## Rb2HOCl (#11)
HSE results
calculated energy band gap: 5.21 eV

## W2NbTa (#225)
PET-OMAD-S (machine-learned potential) results
atomic volume: 16.5 Å³/atom

## Si5Ge3 (P1)
r²SCAN results
near-Fermi-level density of states (DOS, window half-width ≈ 0.4 eV): 0.107 states/eV per atom
highest Γ-point phonon frequency of the simulation cell: 442.1 1/cm
ΔE_mix vs. Ia-3 Si and Ia-3 Ge: 13.87 meV per atom

## LiCsTeO4 (#216)
r²SCANh results
calculated energy band gap: 4.59 eV

## WNb2HfO10 (#99)
GGA-PBEsol results
electron effective mass m*: 0.86 m_e

## AuFeMnC (#10)
GGA-PBEsol results
formation energy: -0.01 eV per atom

## Zn3Hg2S4Se (#44)
PET-OMat-S (machine-learned potential) results
atomic volume: 23.4 Å³/atom

## AuPbSnI7 (#1)
GGA-PBEsol results
remark: doubtful
orientationally averaged electronic relative permittivity εr,∞: 9.576
mean long-wavelength refractive index: 3.095

## LiAsCO (Cmcm)
r²SCAN+D3(BJ) results
calculated min. direct gap: 2.512 eV

## Ti2ZnGe (P4/mmm)
GGA-PBEsol results
bulk elastic modulus: 133 GPa

## Sn3Pt3ScLu2Li3 (#44)
r²SCAN results
remark: without LO-TO splitting
top zone-centre optical mode: 366 1/cm

## YAlO3 (yttrium orthoaluminate) (#74)
vdW-DF3-opt1 results
lowest zone-center optical phonon frequency (negative if imaginary): 114.6 1/cm

## InScN2 (#166)
GGA-PBEsol results
lowest zone-center optical phonon frequency (negative if imaginary): 133.2 1/cm
orientationally averaged electronic relative permittivity εr,∞: 9.060
Tr(κL)/3 at 300 K: 11.88 W/(m·K)
κL (⊥ c, 300 K): 12.40 W/(m·K)
lattice thermal conductivity in the c direction at 300 K: 10.85 W/(m·K)
average lattice thermal conductivity of the isotopically pure crystal at 300 K: 11.89 W/(m·K)

## Ca2SnGeSe4 (P2/m)
DFT-LDA results
lowest zone-center optical phonon frequency (negative if imaginary): 41.91 1/cm

## In2ScYN4 (#166)
GGA-PBEsol results
remark: without LO-TO splitting
top zone-centre optical mode: 579 1/cm

## Pd3Fe2Mn (#123)
HSE results
remark: not the ground state; doubtful: it relaxed to a cell whose proportions differ from the given one's by over 8%; without LO-TO splitting
top zone-centre optical mode: 238 1/cm

## CdPb2STe2 (#164)
GGA-PBEsol results
c33: 71.04 GPa
c44: 25.30 GPa
νH: 0.324
longitudinal sound speed in the polycrystalline material: 3.220 km s⁻¹
shear sound speed (polycrystalline): 1.641 km s⁻¹
Debye temperature (elastic): 179.2 K

## chalcopyrite silver aluminium telluride, uniaxial [110] strain of -1.6%
r²SCAN results
ΔE vs. the undeformed cell: 1.188 meV per atom
axial stress under uniaxial loading (tensile positive): -0.778 GPa

## TiTaCN (#44)
r²SCAN results
calculated density: 9.895 g cm⁻³
average distance from each atom to its closest neighbor: 2.191 Å
lattice parameter a: 2.843 Å
cell length b: 2.898 Å
length of lattice vector c: 10.38 Å
average nearest-neighbor distance at the 6-coordinate Ti site: 2.217 Å

## Ga5As4Sb (#119)
HSE results
atomic volume: 24.1 Å³/atom

## AgAuSr2 (#123)
MS2 results
near-Fermi-level density of states (DOS, window half-width ≈ 0.2 eV): 0.718 states/eV per atom
average Fermi velocity: 5.300 10⁵ m/s

## Rb2P2SO5 (#44)
GGA-PBEsol results
formation energy: -1.93 eV per atom

## Zr2TiC3 (I4/mmm)
r²SCAN results
near-Fermi-level density of states (DOS, window half-width ≈ 0.2 eV): 0.118 states/eV per atom
polarization-averaged intraband plasma energy: 2.811 eV
in-plane Drude plasma frequency: 2.726 eV
direction-averaged ρλ: 36.43 10⁻¹⁶ Ω m²
product of resistivity and electron mean free path in the ab plane: 38.38 10⁻¹⁶ Ω m²
ρ × λ parallel to the c axis: 33.07 10⁻¹⁶ Ω m²

## ZrSc2SrO6 (#164)
GGA-PBEsol results
remark: doubtful
harmonic average of the effective mass of holes over crystal directions: 1.767 m_e

## In4Al4P3As5 (Cm)
r²SCAN results
electron effective mass m*: 0.11 m_e

## rock-salt zirconium mononitride
HSE12s results
atomic volume: 11.8 Å³/atom
observed: volume 11.99 Å³/atom (diffraction)

## MgCd2Be2Te5 (I-4m2), +2.25% shear strain between [001] and [110]
r²SCAN results
average distance from each atom to its closest neighbor: 2.642 Å
shortest center-to-vertex distance in the Mg coordination polyhedron: 2.754 Å
largest Mg–ligand distance in the first coordination shell: 2.765 Å

## cubic OsBaO3
GGA-PBEsol results
remark: without LO-TO splitting
top zone-centre optical mode: 600 1/cm

## Rh3Sc (#221)
HSE results
lowest zone-center optical phonon frequency (negative if imaginary): 167.7 1/cm

## AlB5N6 (#156), under 10 GPa pressure
TPSS results
calculated min. direct gap: 4.597 eV

## PbZrO3 (P21/m), at 16 GPa
r²SCAN results
atomic volume: 12.5 Å³/atom
observed: PbZrO3 (Pbam) at ambient pressure: volume 14.27 Å³/atom (100 K, diffraction)

## CrWN (#129)
MACE-MPA-0 (machine-learned potential) results
G_VRH: 73.13 GPa
aggregate Young's modulus Y (VRH): 198.8 GPa
c11: 461.7 GPa
c12: 293.3 GPa
c13: 151.3 GPa
c33: 232.4 GPa